- gold scandium iodide (AuScI₄) (C2/m), under 3 GPa pressure: PBE+D3(BJ) volume 30.7 Å^3/atom
- In2HfTiSi2 (P-3m1): PW91 near-Fermi-level density of states (DOS, window half-width ≈ 0.2 eV) 0.785 states/eV per atom
- lanthanum bismuth indium oxide (LaBiIn₂O₆) (P3̄m1), -2.4% biaxial strain in (0001), no Poisson relaxation: GGA-PBEsol m_h* (harmonic average over directions) 1.836 m0, strain energy per atom 19.54 meV/atom, average in-plane stress (σ_xx + σ_yy)/2 (tensile > 0) -8.798 GPa
- tin silicide (SnSi₁₁) (P4̄m2), +3% biaxial strain in (001), no Poisson relaxation: r²SCAN calculated E_g^dir 0.503 eV
- Fe4Co (Fmmm), +1% uniaxial strain along [010]: GGA-PBE cell length a 2.826 Å, lattice parameter b 4.060 Å, unit cell dimension c 20.11 Å, ρ 8.128 g/cm3, mean nearest-neighbor separation 2.453 Å, shortest Co nearest-neighbour distance 2.444 Å
- thortveitite-type manganese pyrovanadate, uniaxial [010] strain of -1.2%: MACE-MPA-0 (machine-learned potential) strain energy per atom 0.527 meV/atom, axial stress under uniaxial loading (tensile positive) -1.030 GPa
- dinickel silicide (Pnma), uniaxial [100] strain of +3%: PET-OMat-S (machine-learned potential) volume 11.1 Å^3/atom; vs experiment: unstrained Ni2Si (Pnma): volume = 10.92 Å³/atom (diffraction)
- silver gold oxide (AgAu₃O₂) (R3̄m): TPSS calculated E_gap 0.84 eV
- rutile germania, under 6 GPa pressure: vdW-DF-cx (remark: doubtful: the differences between the cells may be largely numerical noise or rounding) lowest zone-centre optic mode frequency (negative when imaginary) 74.82 cm-1
- Ga₃TeSeS, 2D form, in-plane strain: +0.75%, biaxial: GGA-PBE m_h* (harmonic average over directions) 2.748 m0
- cubic perovskite caesium calcium bromide (Pm3̄m): r²SCAN volume 37.3 Å^3/atom
- Fe₂OF₃ (Cmcm), +1% (001) biaxial strain: LDA+U (remark: not the ground state; doubtful) near-Fermi-level density of states (DOS, window half-width ≈ 0.4 eV) 0.308 states/eV per atom, electron spin polarization in an energy window around E_F -100 %
- europium gold antimonide (EuAu₄Sb₁₂) (Im3̄): PBE+U volume 28.6 Å^3/atom
- indium aluminum gallium phosphide (In₂AlGaP₄) (Pm): GGA-PBE formation enthalpy -0.35 eV atom⁻¹
- RuNiAl₂ intermetallic (P4/mmm): GGA-PBE near-Fermi-level density of states (DOS, window half-width ≈ 0.2 eV) 0.358 states/eV per atom, mean Fermi velocity ⟨v_F⟩ 5.198 10⁵ m/s
- SnCdSSe, 2D form, in-plane strain: -0.8%, biaxial: HSE calculated E_gap 0.88 eV